Computed values

compound & space group & case & theory & remark & result & measured \\
\hline
face-centered tetragonal In & - & - & DFT (PBE) & - & density of states within about 0.2 eV of the Fermi level 0.470 states/eV per atom; mean Fermi velocity 14.32 10⁵ m/s & - \\
VSnS3Se & P3m1 & -3.6% uniaxial strain along [1-100] & DFT-LDA & - & density of states within about 0.2 eV of the Fermi level 0.377 states/eV per atom; spin polarisation near the Fermi level 69.03 %; largest spin moment on one atom 1.075 μB & - \\
CoPt & Pm-3m & at 6 GPa & DFT (PBEsol) & - & density of states within about 0.2 eV of the Fermi level 1.640 states/eV per atom; mean Fermi velocity 2.367 10⁵ m/s; largest spin moment on one atom 1.946 μB & CoPt (P4/mmm): ordered moment = 1.7 μB (for Co, on a powder) \\
KLaNbRuO6 & F-43m & -3% uniaxial strain along [111] & DFT (r2SCAN) & doubtful & density of states within about 0.2 eV of the Fermi level 0.262 states/eV per atom; spin polarisation near the Fermi level -99.51 %; largest spin moment on one atom 0.806 μB & - \\
Pd4GeV & P-6m2 & - & vdW-DF-C09 & - & density of states within about 0.2 eV of the Fermi level 0.956 states/eV per atom; spin polarisation near the Fermi level 39.30 %; largest spin moment on one atom 1.612 μB & - \\
CoNiAl2 & P4/mmm & +2% biaxial strain in the (001) plane & DFT (PBEsol) & - & density of states within about 0.2 eV of the Fermi level 0.488 states/eV per atom; mean Fermi velocity 4.606 10⁵ m/s; spin polarisation near the Fermi level 17.75 %; largest spin moment on one atom 0.472 μB; mean in-plane stress, positive in tension 2.116 GPa & - \\
Nb2WMoS6Se2 & - & ultrathin sheet, +0.75% biaxial strain in its plane & DFT (PBEsol) & - & density of states within about 0.2 eV of the Fermi level 0.532 states/eV per atom; energy relative to the unstrained cell 1.491 meV/atom; mean in-plane stress, positive in tension 1.109 N/m & - \\
CoNi4Al5 & P4/mmm & - & DFT (PBEsol) & - & density of states within about 0.2 eV of the Fermi level 0.473 states/eV per atom & - \\
Ba3WSe6 & Fm-3m & - & DFT (PBE) & - & density of states within about 0.2 eV of the Fermi level 0.422 states/eV per atom & - \\
MnIrGa2 & P4/mmm & +1% uniaxial strain along [100] & optB88-vdW & - & density of states within about 0.2 eV of the Fermi level 0.399 states/eV per atom; mean Fermi velocity 5.507 10⁵ m/s; spin polarisation near the Fermi level -12.64 %; largest spin moment on one atom 2.352 μB & - \\
MoTiCr2N4 & P2/m & - & DFT (PBEsol) & - & density of states within about 0.2 eV of the Fermi level 0.517 states/eV per atom; spin polarisation near the Fermi level 17.62 %; largest spin moment on one atom 2.281 μB & - \\
Sc2NiFeO6 & R3 & - & RPBE & - & density of states within about 0.2 eV of the Fermi level 0.411 states/eV per atom; spin polarisation near the Fermi level 99.82 %; largest spin moment on one atom 3.203 μB & - \\
rock-salt HfC & Fm-3m & - & DFT (PBE) & - & density of states within about 0.2 eV of the Fermi level 0.140 states/eV per atom; shear modulus (Hill average) 183.2 GPa; Young's modulus (Hill average) 438.4 GPa; elastic constant C11 514.3 GPa; elastic constant C12 103.7 GPa; elastic constant C44 169.8 GPa & shear modulus = 179 GPa (ceramic, 298 K, self-bonded sintered compact), Young's modulus = 424.4 GPa (NaCl type, 298 K, sample density 11.94 g/cm3, not fully dense), C11 = 500 GPa (B1 NaCl, 298 K), C12 = 114 GPa (B1 NaCl, 298 K), C44 = 180 GPa \\
EuGeP2 & P3m1 & - & DFT (PBEsol) & doubtful & density of states within about 0.2 eV of the Fermi level 1.118 states/eV per atom; spin polarisation near the Fermi level 75.03 % & - \\
Pt3Ge5S3Se5 & - & ultrathin sheet & optB88-vdW & - & density of states within about 0.2 eV of the Fermi level 0.377 states/eV per atom & - \\
Pb2ZrNbO6 & P4/mmm & at 12 GPa & DFT (r2SCAN) & - & density of states within about 0.2 eV of the Fermi level 0.412 states/eV per atom & - \\
ReWS2Se2 & P3m1 & - & PBE+D3(BJ) & - & density of states within about 0.2 eV of the Fermi level 0.492 states/eV per atom & - \\
ReSTe & P63mc & - & DFT-LDA & - & density of states within about 0.2 eV of the Fermi level 0.767 states/eV per atom; shear modulus (Hill average) 37.62 GPa; Young's modulus (Hill average) 95.74 GPa; elastic constant C11 165.6 GPa; elastic constant C12 45.41 GPa; elastic constant C13 41.16 GPa & - \\
CoNi4Cu5 & P-6m2 & - & DFT (r2SCAN) & doubtful & density of states within about 0.2 eV of the Fermi level 1.078 states/eV per atom & - \\
LiPt & P213 & - & LAK & - & density of states within about 0.2 eV of the Fermi level 0.542 states/eV per atom & - \\
TiZr2WSi4 & Pmm2 & - & DFT (PBEsol) & - & density of states within about 0.2 eV of the Fermi level 0.457 states/eV per atom & - \\
NbMoO5 & Amm2 & +2% biaxial strain in the (010) plane & DFT (PBE) & - & density of states within about 0.2 eV of the Fermi level 0.332 states/eV per atom & - \\
FeCo2Ni & P4/mmm & -1% uniaxial strain along [100] & DFT (PBE) & - & density of states within about 0.2 eV of the Fermi level 0.917 states/eV per atom; spin polarisation near the Fermi level -47.65 %; largest spin moment on one atom 2.520 μB & - \\
Sc2ZnSn & P4/mmm & - & PW91+SOC & - & density of states within about 0.2 eV of the Fermi level 0.580 states/eV per atom; mean Fermi velocity 3.078 10⁵ m/s & - \\
IrPd2Au3 & C2/m & - & DFT (PBEsol) & - & density of states within about 0.2 eV of the Fermi level 0.939 states/eV per atom & - \\
PtSi & P213 & - & AM05 & - & density of states within about 0.2 eV of the Fermi level 0.229 states/eV per atom & - \\
Lu & P63/mmc & +3% biaxial strain in the (0001) plane, other dimensions held & DFT (r2SCAN) & - & density of states within about 0.2 eV of the Fermi level 1.723 states/eV per atom; mean Fermi velocity 2.900 10⁵ m/s; energy relative to the unstrained cell 16.04 meV/atom; mean in-plane stress, positive in tension 3.224 GPa & - \\
B2 NiAl & - & at 3 GPa & BLYP & - & density of states within about 0.2 eV of the Fermi level 0.420 states/eV per atom; mean Fermi velocity 7.070 10⁵ m/s & - \\
Cu3Au5 & I4/mmm & -2.4% uniaxial strain along [110] & DFT (r2SCAN) & - & density of states within about 0.2 eV of the Fermi level 0.276 states/eV per atom; energy relative to the unstrained cell 2.099 meV/atom; uniaxial stress, positive in tension -1.540 GPa & - \\
InAl2BAs4 & P3m1 & - & TPSS & - & density of states within about 0.2 eV of the Fermi level 0.051 states/eV per atom & - \\
Co4PtGe & P-6m2 & on the lattice of Co4NiGe & DFT (PBEsol) & - & density of states within about 0.2 eV of the Fermi level 1.153 states/eV per atom; spin polarisation near the Fermi level -45.29 %; largest spin moment on one atom 1.435 μB & - \\
GeSiCSn & R3m & - & DFT (PBE) & - & density of states within about 0.2 eV of the Fermi level 0.202 states/eV per atom & - \\